- hexagonal Sr2PtGa3 [P-6m2]: r2SCAN meta-GGA compression modulus 56 GPa
- tetragonal ErCoC [P42/mmc]: r2SCAN meta-GGA compression modulus 142 GPa
- Zr3Te4S2 [P3m1]: r2SCAN+rVV10 compression modulus 30 GPa
- La2CoPd3Ge4 [P4mm]: r2SCAN meta-GGA compression modulus 121 GPa
- half-Heusler TaPtGa: r2SCAN meta-GGA compression modulus 194 GPa
- monoclinic C2H10Cr2N2O7 [C2/c]: r2SCAN+U+rVV10 compression modulus 30 GPa
- HfTi3Sn2C2 [P3m1]: r2SCAN meta-GGA compression modulus 144 GPa
- trigonal RhSF [P3m1]: r2SCAN+rVV10 compression modulus 58 GPa
- tetragonal Dy2MgSi2 [P4/mbm]: r2SCAN meta-GGA compression modulus 83 GPa
- monoclinic RbMnF4 [P21/c]: r2SCAN+U compression modulus 42 GPa; vs lab value: bulk modulus = 49 GPa (powder, 295 K, energy-dispersive X-ray diffraction under pressure)
- tetragonal TiTaMoAl [P4mm]: r2SCAN meta-GGA compression modulus 168 GPa
- VMo [Cmmm]: r2SCAN meta-GGA compression modulus 234 GPa